Ba1 I2 (space group Pmn21) / r2SCAN+rVV10 / energy relative to the most stable decomposition products: 50 meV atom⁻¹
K1 N2 Ta1 (space group I-42d) / r2SCAN / volume per atom: 18.4 Å3/atom
B1 N2 P1 (space group Pmn21), temperature: 300, bands: hse06, carriers: holes, doping: 19 / r2SCAN's bands fitted to HSE06's (with spin-orbit coupling) / E_g of the adopted band structure in HSE06 with spin-orbit interaction: 2.47 eV
Cl8 N4 P4 (space group I-42m) / r2SCAN+D4 / volume per atom: 25.5 Å3/atom; vs measured: Cl8 N4 P4 (Pnma): volume = 22.48 Å³/atom (120 K, diffraction)
KAlAs2 (space group P42/mnm) / r2SCAN+rVV10 / calculated smallest direct band-gap energy E_g,dir: 1.40 eV
KSnAs3O6 (space group R3) / G₀W₀@r2SCAN (with r2SCAN's spin-orbit coupling added) / calculated minimum direct band gap (G0W0+SOC): 6.02 eV / calculated G0W0+SOC direct–fundamental gap difference: 0.13 eV
Bi1 Cs1 O4 Rb2 (space group Pmn21) / r2SCAN+rVV10 / volume per atom: 23.4 Å3/atom
Ba1 Mg2 Sb2 (space group P-3m1) / r2SCAN+rVV10 / volume per atom: 32.1 Å3/atom; vs measured: volume = 31.92 Å³/atom (diffraction)
Na2S (space group P63mc) / r2SCAN+rVV10 / ρ_calc: 2.05 g/cm3 / energy relative to the most stable decomposition products: 78 meV atom⁻¹ / cohesive energy of the solid: 2.97 eV/atom; vs measured: Na2S (C1, Fm-3m): density = 1.856 g/cm³; Na2S (Fm-3m): cohesive energy = 2.94 eV per atom (heats of formation)
Ga2Se5 (space group I4/m) / HSE06 / calculated band gap: 2.30 eV
Cu2ZnSiTe4 (space group Amm2) / r2SCAN+rVV10 / total magnetic moment per atom: 0.00 μB per atom
Cu2 Si2 Th1 (space group I4/mmm) / r2SCAN / ρ(300 K): 24.8 uOhm cm